Simulation summary

| Compound | Symmetry | System | Functional | Remark | Magnetization M [μ_B/atom] | measured |
|---|---|---|---|---|---|---|
| MnPd3 | P6_3/mmc | - | vdW-DF2 | - | 1.20 | - |
| FeCo2Ge | P4/mmm | - | PBEsol+SOC | - | 1.30 | FeCo2Ge (Fm-3m): net moment 1.44 μB/atom |
| CoPtPdNi5 | P4/mmm | -1% uniaxial strain along [110] | PBEsol | - | 0.70 | - |
| CaEuFe4Si4 | Cmmm | - | SCAN+rVV10 | - | 1.02 | - |
| RaSrCaFeO6 | F-43m | - | PBEsol+U | - | 0.41 | - |
| MgTa3Fe8 | R3m | - | BEEF-vdW | - | 1.07 | - |
| Co2MnGa | P4/mmm | P4/mmm order with 67% unlike pairs | PBEsol | - | 1.02 | Co2MnGa (L21 full Heusler (Cu2MnAl type), Fm-3m): saturation moment per atom 1.012 μB (magnetometry) |
| Fe2Ga2Se5 | P-3m1 | on the lattice of Fe2Ga2S5 | BEEF-vdW | - | 0.67 | - |
| CoLa2MnO6 | R-3 | - | r2SCAN | - | 0.60 | CoLa2MnO6 (P21/c): saturation moment per atom 0.568 μB (powder, 5 K, vibrating-sample magnetometry at 5 T) |
| C8H32B6CrO2 | P2_1/c | at 1.5 GPa | TASK | not the ground state; doubtful: the cells may be in different spin or electronic states, so their differences needn't come from the stated change | 0.08 | - |
| VFe2C | Pna2_1 | - | BEEF-vdW | - | 0.41 | - |
| NaSr2Fe2N3 | C2/c | -4.5% uniaxial strain along [100], other dimensions held | r2SCAN | - | 0.00 | - |
| CaCrRh2 | P4/mmm | - | r2SCAN-L | - | 0.59 | - |
| diiron silicide | P-62m | - | WC | - | 1.27 | - |
| FeCo3Ni3 | R3m | - | PBEsol | - | 1.30 | - |
| UPd2Si2 | I4/mmm | +3.6% biaxial strain in the (001) plane | r2SCAN | - | 0.00 | - |